Within DFT-PBEsol, the sodium silver bromide NaAgBr2 (P4/mmm) (remark: without LO-TO splitting) is found to have an ω_max(Γ) of 179 cm⁻¹. MgZnPF (P-6m2) was studied in DFT-HSE06, where its calculated smallest direct gap equals 1.078 eV. lepidocrocite (HFeO2) (Cmcm) (at 10 GPa) was studied in PET-OMat-S (machine-learned potential) (remark: not the ground state; doubtful: the cell's symmetry or starting geometry may have kept it from a lower structure), where its volume equals 9 Å3/atom. Measurements on HFeO2 (Cmcm) at ambient pressure find a volume of 9.26 Å³/atom (diffraction). Within DFT-PBEsol, rhombohedral Al4C3 (+3% biaxial strain parallel to (11-20)) is found to have a lowest zone-center optical phonon frequency (negative if imaginary) of 165.3 cm⁻¹, a mean electronic dielectric constant ε∞ of 8.413 and a mean long-wavelength refractive index of 2.901. As measured, unstrained Al4C3 (R-3m) has a refractive index of 2.7 (at 589 nm, single value). ordered Sc0.5Al0.5N (R3m) was studied in DFT-PBE, where its mass density equals 3.281 g cm⁻³, its mean nearest-neighbour (NN) spacing equals 1.961 angstrom, its a-axis length equals 3.277 angstrom, its unit-cell parameter c equals 16.32 angstrom and its average Sc-site bond length (4 nearest neighbors) equals 2.075 angstrom. ordered Sn0.75Ge0.25O2 (C2/m) (-2.4% [010] uniaxial strain) was studied in PBE0@PBE, where its calculated VBM–CBM gap equals 3.6 eV. the magnesium zinc oxide MgZn5O6 (P3m1) was studied in DFT (LDA), where its hole conductivity effective mass (directional harmonic mean) equals 0.616 m0. MgAg2SiS4 (I-4) was studied in SevenNet-0 (machine-learned potential), where its Voigt–Reuss–Hill shear modulus equals 13.60 GPa, its polycrystalline Young's modulus (Hill) equals 37.47 GPa, its C11 equals 67.26 GPa, its C12 equals 46.34 GPa, its C13 equals 44.45 GPa and its C33 equals 58.41 GPa. Within DFT-HSE06, SnSi2O6 (C222) is found to have a calculated VBM–CBM gap of 5.0 eV. Within DFT (LDA), TiSiTe2 (Pmm2) (remark: doubtful) is found to have an average Fermi velocity of 2.180 10⁵ m/s. Within DFT (LDA), Bi2Te3 (R-3m) (remark: without LO-TO splitting) is found to have an ω_max(Γ) of 141 cm⁻¹. In experiments on it, the highest zone-centre phonon is 137.6 cm⁻¹ (4 K, Raman scattering). Within DFT-PBEsol, ordered HgTe0.5S0.5 (R-3m) is found to have a volume of 24 Å3/atom.